DFT results

According to GGA-PBEsol, zinc-blende ZnO (-2% uniaxial strain along [001]) has a polycrystalline shear modulus in the Voigt-Reuss-Hill approximation of 38.38 GPa, an E$_{Hill}$ of 106.0 GPa, an E$_{strain}$ of 0.900 meV atom⁻¹, a Hill-averaged Poisson ratio of 0.381 and an aggregate compressional wave velocity V$_{P}$ of 5.888 km/s. Experiment gives unstrained ZnO (P63mc) a Young's modulus of 125 GPa (polycrystal, 298 K). Experiment gives unstrained ZnO (wurtzite, P63mc) a shear modulus of 43 GPa (Voigt average from measured single-crystal stiffnesses). Experiment gives unstrained ZnO (zincite, P63mc) a Poisson's ratio of 0.357 (polycrystal, 298 K, 99% dense, ultrasonic interferometry) and a longitudinal speed of sound of 6.4 km/s.
At the PET-OMat-S (machine-learned potential) level, TiSi2C3 (space group P3m1) shows a polycrystalline shear modulus in the Voigt-Reuss-Hill approximation of 84.55 GPa, an E$_{Hill}$ of 219.9 GPa, an elastic tensor component C$_{11}$ of 364.1 GPa, an elastic tensor component C$_{12}$ of 101.7 GPa, an elastic tensor component C$_{13}$ of 79.83 GPa and an elastic tensor component C$_{33}$ of 400.7 GPa.
According to PET-OMAD-S (machine-learned potential), intermetallic AgAl$_{3}$ (space group P$\bar{6}$m2) has a polycrystalline shear modulus in the Voigt-Reuss-Hill approximation of 24.85 GPa, an E$_{Hill}$ of 68.40 GPa, an elastic tensor component C$_{11}$ of 126.7 GPa, an elastic tensor component C$_{12}$ of 72.61 GPa, an elastic tensor component C$_{13}$ of 74.02 GPa and an elastic tensor component C$_{33}$ of 137.1 GPa.
According to PET-OMAD-S (machine-learned potential), Nb (space group Im-3m) (at 2 GPa) has a polycrystalline shear modulus in the Voigt-Reuss-Hill approximation of 23.10 GPa, an E$_{Hill}$ of 66.00 GPa, an elastic tensor component C$_{11}$ of 204.6 GPa, an elastic tensor component C$_{12}$ of 128.8 GPa, an elastic tensor component C$_{44}$ of 16.39 GPa and a Hill-averaged Poisson ratio of 0.429. Experimentally, Nb (Im-3m) has a Young's modulus of 105 GPa (293 K, isotropic aggregate). Experimentally, Nb (bcc, Im-3m) at ambient pressure has a shear modulus of 37.5 GPa, a C11 of 246.5 GPa (single crystal, 300 K), a C44 of 28.7 GPa (298 K) and a Poisson's ratio of 0.397 (298 K). Experimentally, Nb (cubic, Im-3m) at ambient pressure has a C12 of 134 GPa (single crystal, 298 K).
According to rev-vdW-DF2, AlBN$_{2}$ (space group Pm) (+5.4% shear strain between [010] and [100]) has a polycrystalline shear modulus in the Voigt-Reuss-Hill approximation of 75.95 GPa, an E$_{Hill}$ of 192.4 GPa, an E$_{strain}$ of 2.593 meV atom⁻¹, a shearing stress of 1.610 GPa and a Hill-averaged Poisson ratio of 0.267.
According to PET-OMAD-S (machine-learned potential), Al$_{3}$NP$_{2}$ (space group P3m1) has a polycrystalline shear modulus in the Voigt-Reuss-Hill approximation of 43.90 GPa, an E$_{Hill}$ of 114.8 GPa, an elastic tensor component C$_{11}$ of 150.8 GPa, an elastic tensor component C$_{12}$ of 65.71 GPa, an elastic tensor component C$_{13}$ of 62.46 GPa and an elastic tensor component C$_{33}$ of 220.8 GPa.
According to DFT-LDA, rock-salt NaF (at 6 GPa) has a polycrystalline shear modulus in the Voigt-Reuss-Hill approximation of 43.74 GPa, an E$_{Hill}$ of 112.7 GPa, an elastic tensor component C$_{11}$ of 199.6 GPa, an elastic tensor component C$_{12}$ of 33.48 GPa and an elastic tensor component C$_{44}$ of 27.62 GPa. Experimentally, NaF (Fm-3m) at ambient pressure has a shear modulus of 31.4 GPa (298 K, ultrasonic pulse superposition), a Young's modulus of 79.01 GPa (single crystal), a C12 of 24.2 GPa (single crystal) and a C44 of 28 GPa (single crystal, 298 K, adiabatic). Experimentally, NaF (cubic, Fm-3m) at ambient pressure has a C11 of 97 GPa (single crystal, 298 K).
According to PET-OMat-S (machine-learned potential), the scandium gallium aluminum nitride ScGaAl$_{2}$N$_{4}$ (space group I$\bar{4}$) has a polycrystalline shear modulus in the Voigt-Reuss-Hill approximation of 79.24 GPa, an E$_{Hill}$ of 205.2 GPa, an elastic tensor component C$_{11}$ of 237.0 GPa, an elastic tensor component C$_{12}$ of 133.1 GPa, an elastic tensor component C$_{13}$ of 133.7 GPa and an elastic tensor component C$_{33}$ of 223.7 GPa.
At the GGA-PBEsol level, zinc-blende AlP (space group F$\bar{4}$3m) (+3.6% shear strain between [110] and [001]) shows a polycrystalline shear modulus in the Voigt-Reuss-Hill approximation of 46.01 GPa, an E$_{Hill}$ of 117.2 GPa, an E$_{strain}$ of 4.974 meV atom⁻¹, a shearing stress of 2.165 GPa and a Hill-averaged Poisson ratio of 0.274.
At the PET-OMat-S (machine-learned potential) level, TiMo2 (space group I4/mmm) shows a polycrystalline shear modulus in the Voigt-Reuss-Hill approximation of 59.71 GPa, an E$_{Hill}$ of 162.1 GPa, an elastic tensor component C$_{11}$ of 311.6 GPa, an elastic tensor component C$_{12}$ of 132.7 GPa, an elastic tensor component C$_{13}$ of 135.7 GPa and an elastic tensor component C$_{33}$ of 274.5 GPa.
According to PET-OMat-S (machine-learned potential), VTaC2 (space group P-6m2) has a polycrystalline shear modulus in the Voigt-Reuss-Hill approximation of 75.26 GPa, an E$_{Hill}$ of 203.7 GPa, an elastic tensor component C$_{11}$ of 311.8 GPa, an elastic tensor component C$_{12}$ of 264.9 GPa, an elastic tensor component C$_{13}$ of 87.44 GPa and an elastic tensor component C$_{33}$ of 581.3 GPa.
At the PET-OMAD-S (machine-learned potential) level, InBAs$_{2}$ (space group P$\bar{4}$m2) shows a polycrystalline shear modulus in the Voigt-Reuss-Hill approximation of 36.50 GPa, an E$_{Hill}$ of 94.53 GPa, an elastic tensor component C$_{11}$ of 114.4 GPa, an elastic tensor component C$_{12}$ of 38.41 GPa, an elastic tensor component C$_{13}$ of 64.78 GPa and an elastic tensor component C$_{33}$ of 144.4 GPa.